Calculated properties

When orthorhombic MoPO4 [Pnma, #62] is calculated with a test of r²SCAN+U's magnetic order (no splitting calculated), the mean AM spin splitting at the HSE06 level is 0.000 eV.
We ran an optimally tuned hybrid on rhombohedral LiBePO4 [R3, #146] and found that its computed bandgap energy is 10.46 eV.
We ran r²SCAN on orthorhombic Ag6Mg3F10 [Cmmm, #65] and found that its net magnetic moment μ is 0.00 μ_B/atom.
We ran r²SCAN on NaZn2InSe4 [I-4] and found that its computed bandgap energy is 1.42 eV.
When hexagonal RbAu3Se2 [P6_3/mmc, #194] is calculated with HSEsol, the average volume per atom is 34.7 Å3/atom. Measurements on RbAu3Se2 (P-3m1) find a volume of 28.17 Å³/atom (diffraction).
When rhombohedral EuZr2NbN4 [R-3m, #166] is calculated with r²SCAN, the incompressibility is 223 GPa.
When Cs2GaSbBr6 [Fm-3m] is calculated with rev-vdW-DF2, the theoretical density is 4.22 g/cm³ and the energy above the lowest-energy combination of other phases is 53 meV atom⁻¹.
We ran rev-vdW-DF2 on tetragonal MgGe5As2 [P-4m2, #115] and found that its theoretical density is 4.57 g/cm³, its energy above the lowest-energy combination of other phases is 43 meV atom⁻¹ and its density of states at the Fermi level is 0.09 per eV per atom.
We ran r²SCAN on monoclinic Na2HgS2 [C2/m, #12] and found that its average volume per atom is 25.1 Å3/atom.
When tetragonal Sr2TiRuO6 [I4/m, #87] is calculated with r²SCAN+U, the maximum magnetic moment on an individual atom is 1.12 μ_B, the magnetic polarization J is 0.19 T, the magnitude of the spin polarisation P at the Fermi energy is 100 % and the energy of the lowest non-ferromagnetic order relative to the ferromagnetic state is 58 meV per magnetic atom.
We ran r²SCAN on As8P8Te4 [P21/c] and found that its E_form is 0.02 eV per atom.
We ran r²SCAN on rhombohedral Tl3Sb4O12 [R-3, #148] and found that its energy above the lowest-energy combination of other phases is 23 meV atom⁻¹ and its density of states at the Fermi level is 0.20 per eV per atom.
When cubic TmRuGa3 [Pm-3m, #221] is calculated with r²SCAN, the density-of-states ratio g(EF)/⟨g(E)⟩ (average taken on the emptier side) is 0.87 and the emptier-side mean DOS ⟨N(E)⟩ is 0.35 per eV per atom.
When cubic Ra2YTaO6 [Fm-3m, #225] is calculated with r²SCAN, the theoretical density is 8.73 g/cm³, the energy above the lowest-energy combination of other phases is -91 meV atom⁻¹ and the cohesive energy of the solid is 6.62 eV per atom.
When rhombohedral SrLa2Nb2O9 [R32, #155] is calculated with r²SCAN, the weight gain in the first step of silicon uptake is 3.0 %.
We ran r²SCAN on hexagonal CaMgSi [P6_3/mmc, #194] and found that its theoretical density is 2.23 g/cm³, its cohesive energy of the solid is 3.23 eV per atom and its density of states at the Fermi level is 0.11 per eV per atom.